Calculated properties

With DFT-r2SCAN, we obtain for orthorhombic ordered AlP0.4As0.6 in Imm2 a V/N of 21.9 Å^3/atom.
Calculations on tetragonal Rb3KMn2F12 in P-4m2 with PBE+U yield a formation energy per atom of -2.92 eV/atom.
With TPSS, we obtain for CdZn3S4 in R3m a calculated minimum direct band gap of 1.639 eV. When Cd0.25Zn0.75S (alloy, P63mc) is measured, the band gap is 3.2 eV (film, optical absorption).
With SevenNet-0 (machine-learned potential), we obtain for orthorhombic BaPbHf2O6 in Pmm2 a formation energy per atom of -3.01 eV/atom.
Calculations on cubic SrNbO3 (biaxial ε_∥ = -1%, (001) plane) with DFT-PBE yield a ρ of 5.741 g/cm^3, an average nearest-neighbor distance of 2.184 angstrom, a shortest Sr–neighbor distance in the first coordination shell of 2.843 angstrom, a distance from strontium to the furthest atom in its first coordination sphere of 2.867 angstrom and a strain along the (001) plane normal of 0.648 %.
With PET-OMat-S (machine-learned potential), we obtain for EuNaInHg in P4/nmm (remark: without LO-TO splitting) a highest Γ-point phonon frequency of 152 cm^-1.
With MACE-MPA-0 (machine-learned potential), we obtain for HfZrO4 in Pc (+0.8% uniaxial strain along [010]) a V/N of 11.6 Å^3/atom.
With PET-MAD-S 1.6 (machine-learned potential), we obtain for hexagonal niobium arsenide in P63/mmc a bulk elastic modulus of 154 GPa. As measured, NbAs (tetragonal, I41md) has a bulk modulus of 180 GPa (high-pressure XRD).
With PET-OMat-S (machine-learned potential), we obtain for β-dimolybdenum nitride (-1.5% biaxial strain in (001), no Poisson relaxation) a strain-induced change in total energy of 12.91 meV atom⁻¹ and a mean in-plane stress (negative in compression) of -12.07 GPa.
With DFT-HSE06, we obtain for cubic AlLaO3 a calculated minimum direct band gap of 5.048 eV. In experiments on AlLaO3 (R-3c), the band gap is 5.6 eV (single crystal, optical measurement).
Calculations on tetragonal Zr2CP in P4/mmm with revPBE yield a near-Fermi-level density of states (DOS, window half-width ≈ 0.2 eV) of 0.321 states/eV per atom and an avg. Fermi velocity v_F of 7.091 10⁵ m/s.
Calculations on hexagonal Mo2RuN3 in P-6m2 with DFT-PBEsol yield a V/N of 9.9 Å^3/atom.